Computed values

Within r2SCAN meta-GGA, tricopper arsenide in P6_322 is found to have a min. optical phonon freq. at Γ (imag. as negative) of -51.96 cm-1.
Within MS-B86bl, tungsten diarsenide in C2/m (under biaxial strain of -1% in the (001) plane) is found to have a density of states within about 0.2 eV of the Fermi energy of 0.351 states/eV per atom, an E(ε) − E(0) of 3.438 meV per atom and a mean in-plane stress σ∥ (positive = tensile) of -3.273 GPa.
Within rVV10, CoI3 in R-3 (at 6 GPa) is found to have a volume of 26.8 Å³/atom.
CdHgTe4Zn2 in P-42m was studied in DFT (PBEsol), where its enthalpy of formation equals -0.32 eV/atom.
LuO6Y3 in P3m1 was studied in HSE06 hybrid DFT, where its volume equals 13.3 Å³/atom.
CuF2O2Sr2 in I4/mmm was studied in DFT (PBEsol) (remark: without LO-TO splitting), where its ω_max(Γ) equals 626 cm-1.
Within r2SCAN meta-GGA, K2NiF4-type barium orthostannate (under biaxial strain of +0.8% in the (001) plane) is found to have a volume of 16.6 Å³/atom. When unstrained Ba2SnO4 (I4/mmm) is measured, the volume is 16.17 Å³/atom (diffraction).
Within DFT (PBEsol), gallium(III) nitride in R3m is found to have a static dielectric constant κ of 10.5. When GaN (P63mc) is measured, the static permittivity is 8.9 (300 K).
PtSe4Ti in P-3m1 was studied in rVV10, where its enthalpy of formation equals -0.70 eV/atom.
Within r2SCAN+SOC, Be3HgS3Se in R3m (remark: doubtful: it includes the strain energy of another functional's geometry) is found to have an enthalpy of formation of -0.82 eV/atom.
Within r2SCAN+rVV10, lithium hexafluorotitanate in P-31m is found to have a volume of 9.9 Å³/atom. In the lab, Li2TiF6 (P42/mnm) shows a volume of 10.64 Å³/atom (diffraction).
NbIrCo in P63/mmc was studied in DFT-LDA, where its volume equals 13.5 Å³/atom.